First-principles data

Si39BC39As (P1, triclinic) | DFT (r2SCAN) | E_f: -0.3 eV atom⁻¹
Na5In4I9 (I4/mmm, tetragonal) | HSE06 with spin-orbit coupling | calculated bandgap energy: 2.3 eV
Ni5Pt3 (P4/mmm, tetragonal) | DFT (r2SCAN) | net magnetization: 0.6 Bohr magnetons per atom
AgZn2AlTe4 (P-42m, tetragonal) | r2SCAN+rVV10 | modulus of rigidity: 20 GPa | Young's modulus E: 53 GPa
Zr3TiC4 (C2/m, monoclinic) | DFT (r2SCAN) | net magnetization: 0.0 Bohr magnetons per atom
ScZrP2(1 0 0) surface (I41/amd, tetragonal) | DFT (r2SCAN) | electron work function: 3.7 eV
KMo2O5 (C2/m, monoclinic) | DFT (r2SCAN) | V/N: 13 A^3/atom
Pd2CuAg (P4/mmm, tetragonal) | DFT (r2SCAN) | V/N: 15 A^3/atom
RbGaS2 (C2/c, monoclinic) | r2SCAN+rVV10 | modulus of rigidity: 18 GPa | Young's modulus E: 45 GPa
Sc8Se3S4 (C2/m, monoclinic) | DFT (r2SCAN) | theoretical density: 4.07 g/cm^3 | E_hull (compound itself excluded from the hull): 71 meV per atom | cohesive energy Ec: 5.27 eV atom⁻¹ | density of states at the Fermi level: 0.45 per eV per atom
Ba8Cu4(BO4)(AsO4)6(ClO4) (Pm, monoclinic) | r2SCAN+U | maximum local magnetic moment: 0.70 μB | spontaneous magnetization: 0.00 T | energetic preference for ferromagnetism over the lowest-lying alternative ordering: -20.3 meV per magnetic atom
2Ha-TaSe2 | vdW-DF-cx | V/N: 22 A^3/atom [experimental value: volume 21.58 Å³/atom (diffraction)]